1. Ba2SrCaAg [P4/mmm]: PBEsol ρ(300 K) 45 μΩ-cm
2. CuPt2Y [#123], lattice fixed to that of YPt2Pd: HSE06 (remark: without LO-TO splitting) maximum zone-center phonon frequency (no LO-TO splitting) 200 1/cm
3. LaCd2HgSi [I4mm]: optB86b-vdW (remark: doubtful: it includes the strain energy of another functional's geometry) formation enthalpy -0.3 eV per atom
4. InN [F-43m], at 7.5 GPa: GFN1-xTB (tight binding) (remark: without LO-TO splitting) maximum zone-center phonon frequency (no LO-TO splitting) 467 1/cm [experiment: InN (F-43m): highest zone-centre phonon = 457 cm⁻¹ (film, Raman scattering)]
5. Zn2LiNaI6 [#8]: r2SCAN electron effective mass 0.36 m_e
6. ScYCa4S6 [#12]: HSE06 calculated band gap E_g 0.0 eV
7. Si3GeTe4I4 [#1]: HSE12s (remark: doubtful: it includes the strain energy of another functional's geometry) energy of mixing ΔE_mix (reference states: SiTeI and GeTeI, both in space group C2/m) 0.873 meV per atom
8. In3Al2P3As2 [R3m], at 6 GPa: MS0 mean atomic volume 23 Å3/atom
9. Zr3S2Se4 [#146]: r2SCAN+D3(BJ) mean atomic volume 25 Å3/atom
10. AgCuRbFrTe2 [#12]: optB88-vdW (remark: doubtful: the gap is so narrow that the bands may be inverted) electron effective mass 0.05 m_e
11. Si2Ge3 [#12]: PET-OMAD-S (machine-learned potential) orientation-averaged phonon thermal conductivity at 300 K 31.64 W/(m·K), average lattice thermal conductivity of the isotopically pure crystal at 300 K 34.50 W/(m·K)
12. Cu4PtCoMg2 [#139]: HSE06 (remark: not the ground state) calculated band gap E_g 0.0 eV